Calculated properties

At the PET-OMAD-S+D3(BJ) (machine-learned potential) level, monoclinic C18H16O4S2 (P21/c, monoclinic) shows a cell volume per atom of 10 Å³ per atom. In experiments on it, the volume is 10.39 Å³/atom (293 K, diffraction).
At the rev-vdW-DF2 level, rhombohedral Pb2CaB6O12 (R-3, rhombohedral) (-0.75% biaxial strain parallel to (0001)) shows a cell volume per atom of 12 Å³ per atom.
According to r²SCAN, trigonal Rb2SnPbAsBi (P3m1, trigonal) (ordered P3m1 structure with 50% unlike-atom pairs) has a cell volume per atom of 38 Å³ per atom.
At the GGA-PBEsol level, orthorhombic NbSn2 (Fddd, orthorhombic) shows a cell volume per atom of 22 Å³ per atom. In experiments on it, the volume is 22.12 Å³/atom (diffraction).
According to r²SCAN, tetragonal RbKH2I4 (I422, tetragonal) (ordered I422 structure with 33% unlike-atom pairs) has a cell volume per atom of 37 Å³ per atom.
According to r²SCAN, orthorhombic MgSnO2 (Pmmn, orthorhombic) has a cell volume per atom of 15 Å³ per atom.
At the N12 level, Nb2CuAl3 (R-3m) shows a cell volume per atom of 15 Å³ per atom.
According to MACE-MPA-0 (machine-learned potential), trigonal Ti3MoRu2 (P-3m1, trigonal) has a cell volume per atom of 15 Å³ per atom.
According to GGA-PBEsol, rhombohedral Bi2RuTiO6 (R-3m, rhombohedral) (P = 3 GPa) has a cell volume per atom of 12 Å³ per atom.
At the MACE-MPA-0 (machine-learned potential) level, GeSiC (I-4m2) (remark: doubtful: it relaxed to a cell whose proportions differ from the given one's by over 8%) shows a cell volume per atom of 14 Å³ per atom.
At the EAM (force field) level, orthorhombic Ti3WAlCo (Amm2, orthorhombic) shows a cell volume per atom of 16 Å³ per atom.
At the vdW-DF2 level, monoclinic CdPO2F (P21/m, monoclinic) shows a cell volume per atom of 15 Å³ per atom.
At the AM05 level, orthorhombic Ag2O (Imma, orthorhombic) shows a cell volume per atom of 16 Å³ per atom. In experiments on Ag2O (Pn-3m), the volume is 17.98 Å³/atom (diffraction).
According to LDA, HfSe (P63/mmc) has a cell volume per atom of 18 Å³ per atom.
At the rev-vdW-DF2 level, trigonal TiSnPtS6 (P3m1, trigonal) (-0.8% biaxial strain parallel to (0001)) shows a cell volume per atom of 20 Å³ per atom.
According to r²SCAN, rhombohedral SrCu (R-3m, rhombohedral) (+0.75% biaxial strain parallel to (0001)) has a cell volume per atom of 32 Å³ per atom.